First-principles data

When KAg2Te2 in No. 139 is calculated with r2SCAN+rVV10, the bulk modulus K is 29 GPa.

When AgSbTe in C2/m is calculated with r2SCAN+rVV10, the bulk modulus K is 36 GPa.

We ran r2SCAN on LiCa2Ge3 in No. 58 and found that its bulk modulus K is 48 GPa.

When ZnMn15O4F24 in Cm is calculated with r2SCAN+U, the bulk modulus K is 109 GPa.

When PrTa2N4 in Cmcm is calculated with r2SCAN, the bulk modulus K is 258 GPa.

We ran r2SCAN on Sc5AsSe4 in No. 87 and found that its bulk modulus K is 87 GPa.

When MgZr4N5 in No. 87 is calculated with r2SCAN+rVV10, the bulk modulus K is 247 GPa.

Experiment gives MgS (Fm-3m) a bulk modulus of 78.9 GPa (powder, high-pressure equation of state). When wurtzite MgS in No. 186 is calculated with r2SCAN+rVV10, the bulk modulus K is 61 GPa.

When L-SbOF in No. 62 is calculated with r2SCAN, the bulk modulus K is 17 GPa.

We ran r2SCAN+rVV10 on NaErS2 in No. 141 and found that its bulk modulus K is 62 GPa.

When Sc6SeS5 in No. 12 is calculated with r2SCAN, the bulk modulus K is 99 GPa.

We ran r2SCAN+U on TlFeO3 in Pnma and found that its bulk modulus K is 182 GPa.

Experimentally, YMg (Pm-3m) has a bulk modulus of 42 GPa (Voigt average from measured stiffnesses). When B2 YMg is calculated with r2SCAN, the bulk modulus K is 44 GPa.

We ran PBEsol on Cr2C in No. 58 and found that its bulk modulus K is 301 GPa.

We ran r2SCAN on Sc5SbTe5 in No. 12 and found that its bulk modulus K is 56 GPa.

We ran r2SCAN on BaPt2S3 in No. 92 and found that its bulk modulus K is 71 GPa.